## zircon-type holmium(III) phosphate
PBE, Reuss's bound, as under hydrostatic pressure results
bulk modulus: 133 GPa
observed: bulk modulus = 152 GPa (zircon, single crystal, 300 K, high-pressure single-crystal XRD)

## rocksalt lithium bromide (Fm3̄m, #225)
PBE0 results
bulk modulus: 27 GPa
observed: bulk modulus = 23.8 GPa (rocksalt, 293 K)

## orthorhombic lanthanum gallium oxide (Pnma, #62)
vdW-DF3-opt2 results
bulk modulus: 161 GPa
observed: bulk modulus = 165 GPa (second-order Birch-Murnaghan fit to published V-P data)

## CaTiSiO5 (C2/c)
vdW-DF-cx results
bulk modulus: 129 GPa
observed: bulk modulus = 131.4 GPa (titanite A2/a, isothermal, high-pressure A2/a phase, fit to data above 3.6 GPa, K' fixed at 4, high-pressure X-ray diffraction)

## B32 InLi
AM05 results
bulk modulus: 37 GPa
observed: bulk modulus = 39 GPa (NaTl type)

## h-lutetium manganite (P6₃cm, #185)
PBE0 results
bulk modulus: 177 GPa

## cubic perovskite strontium titanium trioxide
rVV10 results
bulk modulus: 173 GPa
observed: bulk modulus = 179 GPa

## alpha-hexaboron monoxide
vdW-DF-cx results
bulk modulus: 227 GPa
observed: bulk modulus = 180 GPa

## orthorhombic beryllium silicon nitride (Pna2₁, #33)
rev-vdW-DF2 results
bulk modulus: 224 GPa

## kieserite-type FeSO₄·H₂O
rVV10 results
bulk modulus: 54 GPa
observed: bulk modulus = 45.2 GPa (high-pressure XRD)

## chalcopyrite copper aluminium disulphide
PBE0 results
bulk modulus: 82 GPa
observed: bulk modulus = 99 GPa (300 K, X-ray diffraction under pressure)

## dolomite (calcium magnesium dicarbonate)
vdW-DF2, Reuss's bound, as under hydrostatic pressure results
bulk modulus: 87 GPa
observed: bulk modulus = 90.7 GPa (dolomite, ordered, powder, 298 K, high-pressure synchrotron X-ray diffraction)

## PdCrO2 (R-3m)
SCAN results
bulk modulus: 195 GPa

## KAl₃S₂O₁₄H₆ (R3̄m, #166)
vdW-DF2 results
bulk modulus: 61 GPa

## alpha-diiron trioxide (R3̄c, #167)
r2SCAN results
bulk modulus: 211 GPa
observed: bulk modulus = 207 GPa (hematite)

## InTi₂C (P6₃/mmc, #194)
r2SCAN+D4 results
bulk modulus: 141 GPa
observed: bulk modulus = 148 GPa (211 MAX phase, hexagonal, powder, 300 K, high-pressure synchrotron XRD in DAC)

## SrIn2As2 (P63/mmc)
HSEsol results
bulk modulus: 54 GPa

## filled skutterudite Fe₄PrP₁₂
HSEsol results
bulk modulus: 183 GPa

## thallium monochloride (Pm3̄m, #221)
rVV10 results
bulk modulus: 31 GPa
observed: bulk modulus = 23.6 GPa

## monoclinic caesium dihydrogen phosphate (P2₁/m, #11)
rev-vdW-DF2 results
bulk modulus: 25 GPa

## sursassite Mn₂Al₃Si₃O₁₄H₃
PET-OMat, Reuss's bound at 300 K, on a structure that the potential relaxed and DFT didn't results
bulk modulus: 119 GPa

## GdAlO3 perovskite (Pnma)
BEEF-vdW results
bulk modulus: 181 GPa
observed: bulk modulus = 191 GPa (orthorhombic perovskite, single crystal, single-crystal XRD)

## rocksalt lithium hydride
BEEF-vdW results
bulk modulus: 36 GPa
observed: bulk modulus = 32.35 GPa (single crystal, 298 K, 7Li isotope, adiabatic)

## epsilon-iron monosilicide
optB88-vdW results
bulk modulus: 207 GPa
observed: bulk modulus = 160 GPa (B20, powder, neutron diffraction)